First-principles data

zinc-blende HgSe (F-43m) was studied in PBE+D4, where its mean atomic volume equals 29.8 Å3/atom. When HgSe (F-43m) is measured, the volume is 27.98 Å³/atom (diffraction). Within HSE06, cubic ZnS is found to have a calculated minimum direct band gap of 3.466 eV. As measured, it has a band gap of 3.6 eV (β, 0 K). TiCuAl (I4mm, No. 107) was studied in LDA, where its bulk modulus equals 144 GPa. Within PET-OMat-S (machine-learned potential), CuAl3 (Cmmm, No. 65) is found to have a mean atomic volume of 15.0 Å3/atom. Within PBEsol, Au is found to have a mean atomic volume of 17.0 Å3/atom. In experiments on it, the volume is 16.96 Å³/atom (diffraction). Within WC, AgSn2 (Fm-3m, No. 225) (at the lattice parameters of PtSn2) (remark: doubtful) is found to have a N(E) within ~0.2 eV of EF of 0.476 states/eV per atom and a mean magnitude of the group velocity on the Fermi surface of 10.92 10⁵ m/s. β-Sn (ε_biax = +3% in the (001) plane) was studied in SevenNet-0 (machine-learned potential) (remark: without LO-TO splitting), where its maximum zone-center phonon frequency (no LO-TO splitting) equals 68 1/cm. As measured, unstrained Sn (β-Sn, I41/amd) has a highest zone-centre phonon of 132.5 cm⁻¹ (Γ5 mode, neutron scattering). BeNi (Pm-3m, No. 221) was studied in PBEsol, where its modulus of rigidity (Hill average) equals 100.0 GPa, its VRH-averaged elastic modulus E equals 256.7 GPa, its c11 equals 270.6 GPa, its c12 equals 160.7 GPa, its c44 equals 149.3 GPa and its Poisson's ratio (Hill) equals 0.283. Experiment gives it a Young's modulus of 186 GPa (B2).